First-principles data

PBEsol+DMFT at 600 K, paramagnetic gives SrMnP2O7 [P21/c] a maximum instantaneous local moment along a single axis (DMFT) of 4.88 μB, a maximum persistent local moment μ_loc (one Cartesian component, paramagnetic DMFT) of 4.87 μB and a paramagnetic bandgap Eg calculated with DMFT of 5.55 eV.
r²SCAN+DMFT at 600 K, paramagnetic gives MnCdS₂ [P3m1] a maximum instantaneous local moment along a single axis (DMFT) of 4.79 μB, a maximum persistent local moment μ_loc (one Cartesian component, paramagnetic DMFT) of 4.77 μB and a paramagnetic bandgap Eg calculated with DMFT of 2.44 eV. Experiment gives Mn0.5Cd0.5S (alloy) an optical gap of 2.24 eV (powder, direct-gap plot, (αhν)^2, diffuse reflectance Tauc plot).
r²SCAN+DMFT at 600 K, paramagnetic gives V₄SrO₁₀ [P-1] a maximum instantaneous local moment along a single axis (DMFT) of 1.58 μB and a maximum persistent local moment μ_loc (one Cartesian component, paramagnetic DMFT) of 0.94 μB.
PBEsol+DMFT at 600 K, paramagnetic predicts that dicobalt diphosphate (Co₂P₂O₇) [P2₁/c] has a maximum instantaneous local moment along a single axis (DMFT) of 2.93 μB, a maximum persistent local moment μ_loc (one Cartesian component, paramagnetic DMFT) of 2.92 μB and a paramagnetic bandgap Eg calculated with DMFT of 5.65 eV.
PBEsol+DMFT at 600 K, paramagnetic gives MoCr₂Ba₃O₉ [P6₃/mmc] a maximum instantaneous local moment along a single axis (DMFT) of 3.03 μB, a maximum persistent local moment μ_loc (one Cartesian component, paramagnetic DMFT) of 2.85 μB and a paramagnetic bandgap Eg calculated with DMFT of 1.62 eV.
PBEsol+DMFT at 600 K, paramagnetic predicts that Cr₄Cu₃YO₁₂ [Im-3] has a maximum instantaneous local moment along a single axis (DMFT) of 2.61 μB, a maximum persistent local moment μ_loc (one Cartesian component, paramagnetic DMFT) of 2.24 μB and a paramagnetic bandgap Eg calculated with DMFT of 0.0 eV.
r²SCAN+DMFT at 600 K, paramagnetic predicts that TiCr₃Mg₂S₈ [R-3m] has a maximum instantaneous local moment along a single axis (DMFT) of 3.27 μB and a maximum persistent local moment μ_loc (one Cartesian component, paramagnetic DMFT) of 3.07 μB.
r²SCAN+DMFT at 600 K, paramagnetic predicts that V₂Cu₅O₁₀ [P-1] has a maximum instantaneous local moment along a single axis (DMFT) of 0.94 μB and a maximum persistent local moment μ_loc (one Cartesian component, paramagnetic DMFT) of 0.80 μB.
PBEsol+DMFT at 600 K, paramagnetic gives ferrous dititanate (FeTi₂O₅) [Cmcm] a maximum instantaneous local moment along a single axis (DMFT) of 3.86 μB, a maximum persistent local moment μ_loc (one Cartesian component, paramagnetic DMFT) of 3.80 μB and a paramagnetic bandgap Eg calculated with DMFT of 1.1 eV.
PBEsol+DMFT at 600 K, paramagnetic predicts that V4O9 [Pnma] has a maximum instantaneous local moment along a single axis (DMFT) of 1.62 μB, a maximum persistent local moment μ_loc (one Cartesian component, paramagnetic DMFT) of 0.93 μB and a paramagnetic bandgap Eg calculated with DMFT of 0.0 eV.
PBEsol+DMFT at 600 K, paramagnetic gives CrRbF₆ [R-3] a maximum instantaneous local moment along a single axis (DMFT) of 1.66 μB, a maximum persistent local moment μ_loc (one Cartesian component, paramagnetic DMFT) of 1.00 μB and a paramagnetic bandgap Eg calculated with DMFT of 0.0 eV.
PBEsol+DMFT at 600 K, paramagnetic predicts that pyrochlore Ru₂Ca₂O₇ has a maximum instantaneous local moment along a single axis (DMFT) of 2.46 μB, a maximum persistent local moment μ_loc (one Cartesian component, paramagnetic DMFT) of 2.06 μB and a paramagnetic bandgap Eg calculated with DMFT of 0.0 eV.
PBEsol+DMFT at 600 K, paramagnetic predicts that Co2As2O5 [P-1] has a maximum instantaneous local moment along a single axis (DMFT) of 2.91 μB, a maximum persistent local moment μ_loc (one Cartesian component, paramagnetic DMFT) of 2.89 μB and a paramagnetic bandgap Eg calculated with DMFT of 3.4 eV.
PBEsol+DMFT at 600 K, paramagnetic gives manganese(IV) oxide (MnO₂) [I4/m] a maximum instantaneous local moment along a single axis (DMFT) of 3.13 μB, a maximum persistent local moment μ_loc (one Cartesian component, paramagnetic DMFT) of 2.93 μB and a paramagnetic bandgap Eg calculated with DMFT of 1.98 eV. As measured, it has a band gap of 1.3 eV (α).
PBEsol+DMFT at 600 K, paramagnetic gives IrCrO₄ [Cmmm] a maximum instantaneous local moment along a single axis (DMFT) of 2.94 μB, a maximum persistent local moment μ_loc (one Cartesian component, paramagnetic DMFT) of 2.69 μB and a DMFT gap in the paramagnetic phase of 0.0 eV.
PBEsol+DMFT at 600 K, paramagnetic predicts that NaFeF3 [Cmcm] has a maximum instantaneous local moment along a single axis (DMFT) of 3.93 μB and a maximum persistent local moment μ_loc (one Cartesian component, paramagnetic DMFT) of 3.92 μB.
r²SCAN+DMFT at 600 K, paramagnetic predicts that Cr₃CoMg₂S₈ [R-3m] has a maximum instantaneous local moment along a single axis (DMFT) of 3.28 μB and a maximum persistent local moment μ_loc (one Cartesian component, paramagnetic DMFT) of 3.08 μB.
PBEsol+DMFT at 600 K, paramagnetic predicts that orthorhombic trinickel bis(arsenate) has a maximum instantaneous local moment along a single axis (DMFT) of 1.91 μB, a maximum persistent local moment μ_loc (one Cartesian component, paramagnetic DMFT) of 1.88 μB and a paramagnetic bandgap Eg calculated with DMFT of 4.1 eV.
PBEsol+DMFT at 600 K, paramagnetic predicts that lithium nickel phosphate (LiNiPO₄) [Pnma] has a maximum instantaneous local moment along a single axis (DMFT) of 1.92 μB, a maximum persistent local moment μ_loc (one Cartesian component, paramagnetic DMFT) of 1.90 μB and a paramagnetic bandgap Eg calculated with DMFT of 6.3 eV. Measurements on LiNiPO4 (Pnma) find an optical gap of 5.1 eV (powder, main absorption edge in diffuse reflectance).
PBEsol+DMFT at 600 K, paramagnetic predicts that VMg₄O₅ [I4/m] has a maximum instantaneous local moment along a single axis (DMFT) of 2.99 μB, a maximum persistent local moment μ_loc (one Cartesian component, paramagnetic DMFT) of 2.92 μB and a paramagnetic bandgap Eg calculated with DMFT of 3.52 eV.
PBEsol+DMFT at 600 K, paramagnetic predicts that copper metagermanate (CuGeO₃) [P2₁/c] has a maximum instantaneous local moment along a single axis (DMFT) of 0.95 μB and a maximum persistent local moment μ_loc (one Cartesian component, paramagnetic DMFT) of 0.90 μB.
r²SCAN+DMFT at 600 K, paramagnetic predicts that O3-NaTiO2 [R-3m] has a maximum instantaneous local moment along a single axis (DMFT) of 1.33 μB, a maximum persistent local moment μ_loc (one Cartesian component, paramagnetic DMFT) of 0.39 μB and a DMFT gap in the paramagnetic phase of 0.0 eV.
PBEsol+DMFT at 600 K, paramagnetic predicts that CoSm₂BaO₅ [Immm] (remark: 4f moments left out; 4f levels left out) has a maximum instantaneous local moment along a single axis (DMFT) of 2.87 μB, a maximum persistent local moment μ_loc (one Cartesian component, paramagnetic DMFT) of 2.83 μB and a paramagnetic bandgap Eg calculated with DMFT of 2.03 eV.
r²SCAN+DMFT at 600 K, paramagnetic gives Hf₂Ag₃F₁₄ [C2/m] a maximum instantaneous local moment along a single axis (DMFT) of 0.96 μB, a maximum persistent local moment μ_loc (one Cartesian component, paramagnetic DMFT) of 0.92 μB and a paramagnetic bandgap Eg calculated with DMFT of 4.2 eV.